DFT results

r²SCAN+U predicts that Cs₂TlCuF₆ (No. 139) has a net moment of 0.0 μB per atom.

r2SCAN predicts that Gd2O2(CO3) (Cmcm) has a net moment of 0.0 μB per atom.

r2SCAN gives YFeNiGe₂ (No. 119) a net moment of 0.0 μB per atom.

r2SCAN predicts that Li2Hg2IrO6 (C2/m) has a net moment of 0.1 μB per atom.

r²SCAN+U+rVV10 predicts that CsWBr6 (R3m) has a net moment of 0.1 μB per atom.

r2SCAN gives Mn₆Sn₂CN (No. 123) a net moment of 0.0 μB per atom.

r2SCAN gives FeNi₂ (No. 141) a net moment of 1.5 μB per atom. In the lab, FeNi2 (alloy, Fm-3m) shows a saturation moment per atom of 1.444 μB (2 K, SQUID).

r²SCAN+rVV10 gives Na₂Ir(OH)₆ (No. 2) a net moment of 0.0 μB per atom.

r2SCAN gives BiAm₃Sn₄O₁₄ (No. 166) a net moment of 0.8 μB per atom.

r2SCAN predicts that AgZn₂F₆ (No. 136) has a net moment of 0.0 μB per atom.

r2SCAN gives La₅MgCo₂ (No. 71) a net moment of 0.0 μB per atom.

r²SCAN+U+rVV10 gives NiIBr4 (C2/c) a net moment of 0.2 μB per atom.